Simulation summary

According to r²SCAN, SrRh5 (space group P6/mmm) (no spin) has a calculated electronic band gap of 0.0 eV.

According to r²SCAN+U, monoclinic CoMn(SeO$_{3}$)$_{2}$ (space group P2$_{1}$/c) has a density ρ of 5.13 g/cc and an E$_{hull}$ (compound itself excluded from the hull) of 12 meV per atom.

According to r²SCAN+rVV10, monoclinic CsKLu$_{2}$O$_{4}$ (space group P2/m) has a magnetic moment per atom of 0.0 μB per atom.

According to a calculation of effective masses (r²SCAN on HSE06's structure, without spin-orbit coupling), monoclinic KBiO$_{2}$ (space group C2/c) has an electron effective mass in the lightest direction of 0.51 m0, an electron effective mass in the heaviest direction of 1.56 m0, a m*$_{DOS}$,e of 0.77 m0, a CB to CB+1 separation ΔE at the CBM k-point of 1.62 eV, a smallest vertical gap to the next band up among states near the conduction band edge of 1.46 eV and an abs(E$_{c}$↑ − E$_{c}$↓) of 0.00 eV.

According to PBE, LaMn2AcO6 (space group R32) (transition: Curie) has an energy of the disordered local moment (DLM) state above the ordered state of 88 meV per spin, a ratio of spin-disordered to spin-ordered local moment magnitude of 97 % and a pressure difference Δp (magnetically disordered minus ordered) of -0.3 GPa.

At the r²SCAN level, rhombohedral Ra$_{3}$Pr$_{4}$O$_{9}$ (space group R3) shows a volume of 20 Å³ per atom.

At the LDA level, Zr2N2S (space group P-3m1) shows a ΔH$_{f}$ of -2.0 eV atom⁻¹.

At the r²SCAN level, CoCrO3 (space group R3c) shows a maximum local moment m$_{max}$ of 2.35 Bohr magnetons, a saturation magnetisation μ_0M_s of 0.77 T and a FM stabilisation energy against the most favourable competing order of 16.7 meV per magnetic atom.

At the PBE level, cubic LiAcTe$_{2}$ (space group Fm-3m) shows a density ρ of 6.54 g/cc, an E$_{hull}$ (compound itself excluded from the hull) of 186 meV per atom and an atomization energy per atom of 3.75 eV atom⁻¹.

According to r²SCAN+rVV10, orthorhombic SnGeI$_{4}$F$_{4}$ (space group Cmmm) has a ΔH$_{f}$ of -1.4 eV atom⁻¹.

At the r²SCAN+rVV10 level, trigonal AlGeSe (space group P-3m1) shows a first-stage gravimetric selenium release capacity of 44.2 %.

According to PBE, triclinic Sc$_{5}$Nb$_{5}$Si$_{8}$ (space group P-1) has a magnetic moment per atom of 0.0 μB per atom.

At the r²SCAN+U level, MnTcBr6 (space group P312) shows a maximum local moment m$_{max}$ of 4.54 Bohr magnetons, a saturation magnetisation μ_0M_s of 0.11 T and a FM stabilisation energy against the most favourable competing order of -38.3 meV per magnetic atom.

At the r²SCAN+D4 level, SiHCl3 (space group Pnma) shows a ΔH$_{f}$ of -1.1 eV atom⁻¹.

According to r²SCAN, monoclinic BaLa$_{2}$S$_{4}$ (space group Cc) has a volume of 26 Å³ per atom.

According to r²SCAN+U, triclinic BiCoF$_{6}$ (space group P-1) has a density ρ of 5.38 g/cc.

At the r²SCAN level, hexagonal Cs$_{2}$AgTeCl (space group P-6m2) shows a magnetic moment per atom of 0.0 μB per atom.

According to r²SCAN, orthorhombic ordered Cs$_{0.25}$K$_{0.75}$Au (space group Pmm2) (spin polarisation off) has a ΔH$_{f}$ of -0.3 eV atom⁻¹.

According to r²SCAN, monoclinic SrLaCuGaO$_{5}$ (space group Cm) has a maximum local moment m$_{max}$ of 0.50 Bohr magnetons, a saturation magnetisation μ_0M_s of 0.00 T and a FM stabilisation energy against the most favourable competing order of -86 meV per magnetic atom.

At the r²SCAN level, monoclinic Sr$_{2}$CmTaO$_{6}$ (space group P2$_{1}$/c) shows a density ρ of 7.94 g/cc, an E$_{hull}$ (compound itself excluded from the hull) of -14 meV per atom and an atomization energy per atom of 6.58 eV atom⁻¹.

According to r²SCAN, tetragonal La$_{2}$ScP$_{2}$ (space group P4/nmm) has a maximum local moment m$_{max}$ of 0.22 Bohr magnetons, a saturation magnetisation μ_0M_s of 0.00 T, a Fermi-level spin polarization magnitude of 0.0 % and a FM stabilisation energy against the most favourable competing order of -1.7 meV per magnetic atom.

According to r²SCAN, cubic Ba$_{2}$RuH$_{6}$ (space group Fm-3m) has a density ρ of 4.89 g/cc and an atomization energy per atom of 3.38 eV atom⁻¹.

At the PBE level, LaMnSi2 (space group Cmcm) shows a density ρ of 5.59 g/cc, an E$_{hull}$ (compound itself excluded from the hull) of 2 meV per atom, an atomization energy per atom of 4.91 eV atom⁻¹ and an electronic DOS g(E$_{F}$) of 0.34 per eV per atom.

At the PBE level, SmPdGa3 (space group I4mm) shows a ΔH$_{f}$ of -0.7 eV atom⁻¹.

At the PBE level, hexagonal SmNiAs (space group P6$_{3}$/mmc) shows a ΔH$_{f}$ of -1.1 eV atom⁻¹.

At the r²SCAN+U+rVV10 level, Zn3Mn2F12 (space group C2/m) (remark: the magnetic order is undecided) shows a magnetic moment per atom of 0.5 μB per atom.

At the r²SCAN level, tetragonal Cs$_{4}$Si$_{5}$ (space group I4) shows a volume of 40 Å³ per atom.

At the r²SCAN level, Ni3US4 (space group No. 223) shows a magnetic moment per atom of 0.3 μB per atom.

At the DD-RSH-CAM with spin-orbit coupling level, trigonal SrZn$_{2}$P$_{2}$ (space group P-3m1) shows a calculated electronic band gap of 1.5 eV. Experiment gives SrZn2P2 (P-3m1) an optical gap of 1.7 eV (an indirect gap, at an unstated temperature, from a diffuse-reflectance Tauc plot, on a powder).

At the G₀W₀@r²SCAN, before the exciton level, tetragonal SrBe(CN$_{2}$)$_{2}$ (space group I-42d) shows a calculated G₀W₀ quasiparticle gap (excitonic effects neglected) of 6.88 eV.

At the PBE level, monoclinic KOH (space group P2$_{1}$) shows a magnetic moment per atom of 0.0 μB per atom.

At the r²SCAN level, orthorhombic YTi$_{2}$O$_{4}$ (space group Cmcm) shows a ΔH$_{f}$ of -3.2 eV atom⁻¹.